## Rb5PaO5 [C2/c, #15]
r²SCAN results
energy above hull: 0.0 meV/atom
cohesive energy: 4.41 eV/atom
density: 4.83 g/cm³
formation energy with spin-orbit coupling: -2.214 eV/atom

## CuAl5Se8 [F-43m, #216]
HSE06 results
calculated band gap: 1.63 eV

## Ba2YNbO6 [Fm-3m]
GW (G0W0 from r²SCAN) results
calculated least direct gap: 4.95 eV
quasiparticle weight at valence top: 0.76
quasiparticle weight at conduction bottom: 0.81
calculated band gap with spin-orbit coupling: 4.92 eV
calculated least direct gap with spin-orbit coupling: 4.92 eV
lab value: band gap 3.8 eV (powder, diffuse reflectance)

## Ba7Rh(BO3)6 [R-3, #148]
r²SCAN results
electrons per atom (filled shells, O 2p): 5.1
band centre from the valence band top (filled shells, O 2p): -2.67 eV